First-principles data

DFT-HSE06 predicts that tetragonal SnAgCa2 in No. 123 has a calculated band gap of 0.00 eV. PET-OMAD-S+D3(BJ) (machine-learned potential) predicts that trigonal GaIn5Se3S3 in No. 156 (ε_biax = +0.75% in the (0001) plane) (remark: without LO-TO splitting) has a highest zone-center phonon frequency of 285 cm-1. MS-PBEl gives tetragonal silicon disulfide in No. 122 (ε_biax = +1.6% in the (001) plane) a volume of 23.9 Å³/atom. As measured, unstrained SiS2 (I-42d) has a volume of 21.34 Å³/atom (diffraction). DFT-r2SCAN gives trigonal B4N2PAs in No. 156 (pressure: 3 GPa) (remark: without LO-TO splitting) a highest zone-center phonon frequency of 1009 cm-1. HSEsol predicts that rhombohedral Pd3Se2 in No. 155 (pressure: 5 GPa) has a calculated band gap of 0.00 eV. MS-B86bl gives hexagonal Pd2Ge in P-62m (-2% biaxial strain in the (0001) plane) a density of states within about 0.2 eV of the Fermi level of 0.211 states/eV per atom, an energy relative to the unstrained cell of 7.841 meV/atom and a mean in-plane stress, positive in tension of -3.912 GPa. r²SCAN+rVV10 predicts that orthorhombic TlOCl (thallium oxychloride) in No. 59 has a volume of 20.9 Å³/atom. HISS predicts that monoclinic SnHfS2Se2 in No. 12 has a calculated band gap of 0.66 eV. RPA@r²SCAN gives BeTe in F-43m a formation energy of -0.56 eV/atom. DFT-HSE06 gives rhombohedral AuLa2Ca in No. 166 a calculated band gap of 0.00 eV. DFT-r2SCAN gives cubic Mg4SrRb in No. 216 (keeping the BaSrMg4 lattice) a Drude plasma energy (mean over directions) of 4.150 eV and a resistivity times mean free path, ρλ (mean over directions) of 16.06 10⁻¹⁶ Ω m². DFT-HSE06 predicts that tetragonal WK2RbS4 in No. 121 has a volume of 30.4 Å³/atom. r²SCAN+rVV10 gives GeO in P21/m a volume of 15.7 Å³/atom. DFT-PBEsol gives orthorhombic Zr2ScAl in No. 25 (remark: without LO-TO splitting) a highest zone-center phonon frequency of 272 cm-1. DFT-r2SCAN predicts that orthorhombic Pb3Ge2Sn in No. 44 has a volume of 34.1 Å³/atom. PET-OMat-S (machine-learned potential) gives Mg2Au4Se3S5 in P1 a volume of 21.0 Å³/atom.